{"compound": "CoMn₂NbO₆", "space_group": "No. 1", "method": "r²SCANh", "largest spin moment on one atom [μB]": 4.356}
{"compound": "C16H28CuN2O2", "space_group": "C2/c", "system": "-0.75% biaxial strain in the (100) plane", "method": "vdW-DF-cx", "largest spin moment on one atom [μB]": 0.496}
{"compound": "TlCoCl₃ (thallium cobalt trichloride)", "space_group": "No. 194", "system": "moments aligned in the same direction", "method": "AM05", "largest spin moment on one atom [μB]": 2.417}
{"compound": "Mn3WO6", "space_group": "R-3", "system": "-1% uniaxial strain along [11-20]", "method": "Hartree-Fock", "remark": "not the ground state", "largest spin moment on one atom [μB]": 4.729, "measured": "unstrained Mn3WO6 (Ni3TeO6-type, R3): ordered moment = 4.4 μB (for Mn, 5 K, neutron powder diffraction)"}
{"compound": "Fe2WMoS8", "space_group": "Imm2", "method": "HSE06+D3(BJ)", "largest spin moment on one atom [μB]": 2.501}
{"compound": "K₄NiO₄", "space_group": "No. 12", "system": "cell parameters taken from Rb₄NiO₄", "method": "HSE06", "largest spin moment on one atom [μB]": 1.033}
{"compound": "NbO₆TaV₂", "space_group": "No. 146", "system": "in the ferromagnetic phase", "method": "HSE06", "largest spin moment on one atom [μB]": 2.394}
{"compound": "Mg2MnIBr5", "space_group": "Cm", "system": "spins ferromagnetic", "method": "HSE06", "largest spin moment on one atom [μB]": 4.555}
{"compound": "GaO₃V", "space_group": "No. 161", "method": "r2SCAN", "largest spin moment on one atom [μB]": 1.873}
{"compound": "InO₇V₃", "space_group": "No. 11", "method": "PBE+U", "largest spin moment on one atom [μB]": 1.880}
{"compound": "Ba₂FeO₆Ru", "space_group": "No. 225", "system": "+1.5% uniaxial deformation along [111]", "method": "r2SCAN", "largest spin moment on one atom [μB]": 4.036, "energy relative to the unstrained cell [meV/atom]": 2.090, "uniaxial stress, positive in tension [GPa]": 3.713}
{"compound": "KLiMnO2", "space_group": "C2/m", "system": "spins ferromagnetic", "method": "LDA+U", "largest spin moment on one atom [μB]": 4.439}
{"compound": "BaMoSe3", "space_group": "P63/mmc", "system": "at 2 GPa", "method": "HSE06", "largest spin moment on one atom [μB]": 1.513}
{"compound": "O₆RuSrTe", "space_group": "No. 149", "system": "-1.5% biaxial strain parallel to (0001)", "method": "SCAN", "largest spin moment on one atom [μB]": 1.494}
{"compound": "Ba₆Ni₅O₁₅", "space_group": "No. 155", "system": "at a pressure of 9 GPa", "method": "HSE06", "largest spin moment on one atom [μB]": 1.686}
{"compound": "Na2MnF6", "space_group": "P-31m", "system": "spins alternating (11-20) planes", "method": "r2SCAN", "largest spin moment on one atom [μB]": 2.575, "energy relative to the ferromagnetic start [meV per Mn atom]": -0.12}